First-principles data

| compound | symmetry | case | method | remark | computed E_g [eV] | experimental value |
|---|---|---|---|---|---|---|
| tetragonal WMoO₆ | P4cc, #103 | - | rSCAN | - | 1.14 | - |
| hexagonal RuPt | P6̄m2, #187 | -1.5% biaxial strain parallel to (112̄0) | DFT (PBEsol) | - | 0.00 | - |
| orthorhombic ErNbO₄ | Cmmm, #65 | - | PBE0 | - | 4.59 | - |
| hexagonal SnC | P6₃mc, #186 | +1% biaxial strain parallel to (0001) | HSE06@PBE | - | 1.49 | - |
| orthorhombic Ba₂LaTaO₆ | Pmm2, #25 | under an applied pressure of 2 GPa | DFT (PBEsol) | - | 2.90 | - |
| rhombohedral AlP | R3̄m, #166 | - | DFT (PBEsol) | - | 0.63 | AlP (F-43m): band gap 2.42 eV (298 K) |
| rhombohedral MgSnSSe | R3m, #160 | - | hybrid DFT (HSE06) | - | 0.88 | - |
| WMoSe₃Te | - | nanosheet, uniaxial ε = +0.75% along the shortest lattice translation | HSE06@PBE | - | 1.88 | - |
| rhombohedral GeSb₂S₄ | R3m, #160 | under an applied pressure of 3 GPa | hybrid DFT (HSE06) | doubtful: the step to a band edge, which was taken from another method's bands, may not hold here | 0.16 | - |
| hexagonal In₂GaAlS₆ | P6̄m2, #187 | - | PBE+D3(BJ) | - | 0.22 | - |
| trigonal ScAlN₂ | P3m1, #156 | under an applied pressure of 16 GPa | HSE03 | - | 2.75 | - |
| tetragonal KLiSnN₂ | P4̄m2, #115 | - | AM05 | - | 0.70 | - |
| trigonal PdCo₂Si₆ | P3̄m1, #164 | -4.5% biaxial strain parallel to (101̄0) | DFT (PBE) | - | 0.00 | - |
| Hg3Sb | Pmm2 | on the lattice of Ag3Sb | DFT (r2SCAN) | - | 0.00 | - |
| PbZnSnSe4 | I-4 | +2% uniaxial strain along [001] | HSE06@PBE | - | 1.21 | - |
| rhombohedral SnSi₆Ge₇ | R3m, #160 | - | DFT (PBE) | - | 0.00 | - |
| orthorhombic ScPb₂NbO₆ | Amm2, #38 | - | WC | - | 2.77 | ScPb2NbO6 (alloy, Pm-3m): band gap 3.2 eV (optical absorption edge) |
| Cu2TeSe | P-6m2 | -2% biaxial strain in the (0001) plane | RPBE+D3 | - | 0.00 | - |
| hexagonal Cr₄AlPbC₂ | P6̄m2, #187 | - | DFT (LDA) | - | 0.00 | - |
| delafossite LaCuO₂ | R3̄m, #166 | (0001) in-plane biaxial strain of +1.5%, no out-of-plane cell relaxation | HSE06+D3(BJ) | - | 3.89 | - |
| orthorhombic FeCoB₂ | Pmn2₁, #31 | +2% biaxial strain parallel to (001) | DFT (PBE) | - | 0.00 | - |
| monoclinic Mg₂C₂O₃Se₃ | C2, #5 | - | PBE0@PBE | - | 4.13 | - |
| wurtzite InAs | P6₃mc, #186 | - | LDA (VWN) | - | 0.00 | InAs (wurtzite, P63mc): band gap 0.48 eV (nanostructure, 10 K, polarized photocurrent spectroscopy) |
| trigonal PbZnSSe | P3m1, #156 | - | GW (G0W0 from PBE) | - | 1.41 | - |
| tetragonal CdSnS₂ | P4/nmm, #129 | under an applied pressure of 2 GPa | r2SCAN+rVV10 | - | 0.00 | - |
| wurtzite MgSe | P63mc | - | RPBE | - | 2.76 | MgSe (zinc blende, F-43m): band gap 4.05 eV (300 K) |
| orthorhombic Li₄C₂PN₃ | Amm2, #38 | - | HSE06@PBE | - | 2.97 | - |
| Sn4S7Se | Pm | - | DFT (LDA) | - | 0.69 | - |
| 6H-SiC | P6₃mc, #186 | - | HSE06@PBE | - | 2.97 | band gap 3.03 eV (6H) |
| Sc4ZnPb | P-6m2 | - | DFT (LDA) | - | 0.00 | - |
| Pb2NbTiO6 | P4/mmm | +2% uniaxial strain along [110] | DFT (r2SCAN) | - | 0.00 | - |
| Li2CuSb | F-43m | +1% biaxial strain in the (001) plane | DFT (PBEsol) | - | 0.37 | - |